{"formula": "CGa4", "sg": "P-43m, cubic", "xc": "LDA", "electronic density of states near the Fermi level (within about 0.2 eV) [states/eV per atom]": 0.322}
{"formula": "C15 TiCo2", "sg": "Fd-3m", "xc": "PBE", "atomic volume [Å³ per atom]": 12.2, "expt.": "volume 12.55 Å³/atom (diffraction)"}
{"formula": "rock-salt InN", "sg": "Fm-3m", "xc": "PET-OMAD-S (machine-learned potential)", "atomic volume [Å³ per atom]": 12.6, "expt.": "InN (P63mc): volume 15.39 Å³/atom (diffraction)"}
{"formula": "Mg5Cd3S8", "sg": "P222", "case": "+1% uniaxial strain along [100]", "xc": "PBEsol", "strain energy per atom [meV per atom]": 0.188, "uniaxial stress (tension positive) [GPa]": 0.285}
{"formula": "Mg4Sn2SiGeO12", "sg": "R3", "xc": "MACE-MPA-0 (machine-learned potential)", "lowest zone-centre optic mode frequency (negative when imaginary) [cm-1]": 135.1}
{"formula": "La2O7Si2", "sg": "P21/m, monoclinic", "xc": "PBEsol", "ΔHf [eV/atom]": -3.26}
{"formula": "Ge2O5Sc2", "sg": "P-3m1, trigonal", "xc": "HSE06", "calculated band gap Eg [eV]": 1.69}
{"formula": "TiSeTe", "sg": "P-6m2", "case": "+1.5% biaxial strain in the (0001) plane", "xc": "rev-vdW-DF2", "strain perpendicular to the (0001) plane [%]": -1.125}
{"formula": "AlMoTiW", "sg": "F-43m, cubic", "xc": "PBEsol", "electronic density of states near the Fermi level (within about 0.2 eV) [states/eV per atom]": 1.032, "⟨vF⟩ [10⁵ m/s]": 2.499}
{"formula": "L12 TiPt3", "sg": "Pm-3m", "xc": "MACE-MPA-0 (machine-learned potential)", "longitudinal sound velocity vl (polycrystalline) [km/s]": 4.829, "speed of sound (shear waves, polycrystal) [km/s]": 2.555, "θD from the mean sound velocity [K]": 342.4}
{"formula": "MoReS4", "sg": "P-6m2, hexagonal", "case": "at 1.5 GPa", "xc": "PBE+D3(BJ)", "atomic volume [Å³ per atom]": 16.5}
{"formula": "CdMgS5Zn3", "sg": "R3m, rhombohedral", "xc": "LDA", "effective mass of electrons [m_0]": 0.17}
{"formula": "AlRu2Ti", "sg": "P4/mmm, tetragonal", "xc": "PBE", "calculated density [g/cc]": 8.149, "mean NN distance [Å]": 2.631, "a [Å]": 3.052, "c [Å]": 6.058, "⟨dNN⟩ (Ti site, 8-fold coordination) [Å]": 2.648}
{"formula": "S2SeSn4Te", "sg": "Pm, monoclinic", "xc": "LDA", "calculated lowest direct band-gap energy E_dir [eV]": 0.741}
{"formula": "InO6Sr2Ta", "sg": "I4/m, tetragonal", "xc": "PBEsol", "total-energy difference E − E_C2/m [meV per atom]": 4.34}
{"formula": "Hf2MoN4Zr", "sg": "P3m1, trigonal", "case": "at 7.5 GPa", "xc": "MACE-MPA-0 (machine-learned potential)", "atomic volume [Å³ per atom]": 11.5}
{"formula": "AgAsBr4", "sg": "C2/m, monoclinic", "xc": "PBE+D3(BJ)", "effective mass of electrons [m_0]": 0.56}
{"formula": "ordered W0.75Mo0.25Se2", "sg": "P-6m2, hexagonal", "case": "under biaxial strain of +0.5% in the (0001) plane", "xc": "HSE06@PBE", "calculated lowest direct band-gap energy E_dir [eV]": 1.877}
{"formula": "FeCo2Ni", "sg": "P4/mmm", "xc": "PBE", "electronic density of states near the Fermi level (within about 0.2 eV) [states/eV per atom]": 0.885, "⟨vF⟩ [10⁵ m/s]": 3.120, "spin polarization ratio near the Fermi energy [%]": -58.85, "maximum local spin moment [μB]": 2.637}
{"formula": "MnP-type NiSi", "sg": "Pnma, orthorhombic", "case": "under biaxial strain of -1% in the (001) plane", "xc": "rev-vdW-DF2", "electronic density of states near the Fermi level (within about 0.2 eV) [states/eV per atom]": 0.266}
{"formula": "η-Cu2In", "sg": "P63/mmc", "case": "on the lattice of Ni2In", "xc": "PBEsol", "mean NN distance [Å]": 2.494, "mean distance between the Cu site and its first-shell neighbors [Å]": 2.701}
{"formula": "GeO7SiY2", "sg": "Cm, monoclinic", "xc": "PBEsol", "effective mass of electrons [m_0]": 0.48}
{"formula": "N2OTi2", "sg": "I4/mmm, tetragonal", "xc": "SevenNet-l3i5 (machine-learned potential)", "remark": "without LO-TO splitting", "ω_max(Γ) [cm-1]": 693}
{"formula": "CTaTi", "sg": "P-3m1, trigonal", "xc": "MACE-MPA-0 (machine-learned potential)", "atomic volume [Å³ per atom]": 13.4}
{"formula": "Nb4CN3", "sg": "Amm2", "case": "P-6m2 order", "xc": "PBEsol", "calculated band gap Eg [eV]": 0.00}
{"formula": "O8SiSn2W", "sg": "R3m, rhombohedral", "case": "at 1 GPa", "xc": "HSEsol", "calculated lowest direct band-gap energy E_dir [eV]": 3.423}
{"formula": "CrIP", "sg": "P-6m2, hexagonal", "case": "fixed MoPI cell", "xc": "LDA (VWN)", "electronic density of states near the Fermi level (within about 0.2 eV) [states/eV per atom]": 0.944, "spin polarization ratio near the Fermi energy [%]": 0.61, "maximum local spin moment [μB]": 2.824}
{"formula": "BrCl5RbTl5", "sg": "Pmmm, orthorhombic", "xc": "GLLB-SC", "remark": "doubtful", "effective mass of electrons [m_0]": 0.43}
{"formula": "Mo2Ta2W", "sg": "Fmmm, orthorhombic", "case": "(001) biaxial strain, ε∥ = +3%, ε⊥ = 0", "xc": "EAM (force field)", "strain energy per atom [meV per atom]": 48.39, "average of the two in-plane principal stresses (tension taken as positive) [GPa]": 14.56}
{"formula": "O6SnSrZr2", "sg": "P4/mmm, tetragonal", "xc": "PBEsol", "ΔHf [eV/atom]": -2.89}
{"formula": "MoS2Te2Ti", "case": "atomically thin sheet", "xc": "PBEsol", "electronic density of states near the Fermi level (within about 0.2 eV) [states/eV per atom]": 0.857}
{"formula": "CaCO3", "sg": "Ama2", "xc": "PBE", "remark": "doubtful", "effective mass of electrons [m_0]": 2.04}